First-principles data

Calculations on NiAgB2Cl8 (P-3m1) with vdW-DF-C09 yield a spin polarization near EF of -99.78 % and a largest atomic spin magnetic moment of 0.887 μB.

With DFT (PBEsol), we obtain for cubic Mo3Fe (Pm-3n) (remark: doubtful) a spin polarization near EF of 16.99 %.

With DFT-LDA, we obtain for tetragonal Ti5Co4Al (P4/mmm) a spin polarization near EF of -5.19 %.

Calculations on Mn6NiBi2 (P-62m) (-1% biaxial strain in the (10-10) plane) with r2SCAN meta-GGA (remark: doubtful) yield a spin polarization near EF of 21.97 %.

With r2SCAN meta-GGA, we obtain for tetragonal La2Fe2O3S2 (I4/mmm) ([110] axis strained by +2.4%, remaining dimensions unchanged) a spin polarization near EF of -99.95 %, a largest atomic spin magnetic moment of 3.555 μB, a strain energy of 5.617 meV atom⁻¹ and a uniaxial stress (+ tensile, − compressive) of 4.785 GPa. Experiment gives unstrained La2Fe2O3S2 (anti-Sr2MnO2Mn2Sb2 type, tetragonal, I4/mmm) an ordered moment of 3.3 μB (for Fe, 1.8 K, neutron powder diffraction).

Calculations on hexagonal Ti3Pd2PtIn3 (P-62m) ([0001] axis strained uniaxially by +2.4%) with DFT (PBEsol) (remark: doubtful) yield a spin polarization near EF of 2.02 % and a strain energy of 0.812 meV atom⁻¹.

Calculations on trigonal ordered NbReS0.5Te3.5 (P3m1) with DFT (PBEsol) (remark: doubtful) yield a spin polarization near EF of 4.20 %.

With DFT (PBEsol), we obtain for cubic CaNiO3 (Pm-3m) a spin polarization near EF of -64.27 %.

Calculations on cubic SrVO3 (Pm-3m) (+6.75% [110]/[001] shear strain) with DFT (PBEsol) (remark: doubtful: the k-mesh, or the interpolation on it, may be too coarse) yield a spin polarization near EF of 13.57 % and a largest atomic spin magnetic moment of 0.292 μB.

Calculations on trigonal Co3Pt2 (P-3m1) (biaxially strained by +1.5% in the (0001) plane) with DFT (PBEsol) yield a spin polarization near EF of -38.36 % and a mean biaxial stress (tension positive) of 7.111 GPa.

Calculations on rhombohedral Nb3CrN4 (R-3m) (in the Hf3CrN4 lattice) with DFT-LDA yield a spin polarization near EF of 5.58 %.

With DFT (PBEsol), we obtain for TiMnAs (P-62m) (spins parallel) a spin polarization near EF of 5.26 % and a largest atomic spin magnetic moment of 0.486 μB.

With DFT (PBEsol), we obtain for Ce2O2S (P-3m1) (+3% biaxial strain in the (0001) plane) (remark: doubtful: the average over energy may be far from the value at the Fermi level itself, and can even change the other way) a spin polarization near EF of 89.75 %.

With DFT (PBEsol), we obtain for IrMn7 (Fm-3m) (+1% uniaxial strain along [001]) (remark: doubtful) a spin polarization near EF of 6.46 %.

Calculations on rhombohedral Sr3RuO6 (R-3) with MS-PBEl yield a spin polarization near EF of 97.52 % and a largest atomic spin magnetic moment of 1.448 μB.

Calculations on tetragonal CrC (I41/amd) with DFT (PBEsol) (remark: doubtful: the cell's symmetry or starting geometry may have kept it from a lower structure) yield a spin polarization near EF of 30.24 % and a largest atomic spin magnetic moment of 0.542 μB.

Calculations on Mn3AlTe6 (Pm) (at 4.5 GPa) with DFT (PBEsol) yield a spin polarization near EF of -15.90 % and a largest atomic spin magnetic moment of 3.289 μB.

Calculations on cubic Mn3Si (Pm-3n) with WC yield a spin polarization near EF of 40.80 % and a largest atomic spin magnetic moment of 0.682 μB. Experimentally, Mn3Si (DO3, Fm-3m) has an ordered moment of 0.19 μB (for Mn, A,C site).

Calculations on tetragonal CoNi5Cu4 (P4/mmm) ([100] axis strained uniaxially by -0.8%) with r2SCAN meta-GGA (remark: doubtful) yield a spin polarization near EF of -49.29 %.

With r2SCAN meta-GGA, we obtain for tetragonal RuNi2Pt2Pd (P4/mmm) (remark: doubtful: the cells may be in different spin or electronic states, so their differences needn't come from the stated change) a spin polarization near EF of -44.31 %.

Calculations on tetragonal YbMnIn5 (P4/mmm) with v2-sregTM (remark: doubtful) yield a spin polarization near EF of -22.98 %.

With r2SCAN meta-GGA, we obtain for tetragonal CoPtO4 (I41md) (ferromagnetically ordered) a spin polarization near EF of -12.64 % and a largest atomic spin magnetic moment of 1.583 μB.

Calculations on tetragonal SmPt2Zn2 (P4/mmm) with DFT (PBEsol) yield a spin polarization near EF of 84.27 % and a largest atomic spin magnetic moment of 5.545 μB.

Calculations on rhombohedral CaLa2RhO6 (R-3) (biaxially strained by -2.25% in the (0001) plane) with OFR2 yield a spin polarization near EF of -92.08 % and a largest atomic spin magnetic moment of 0.606 μB.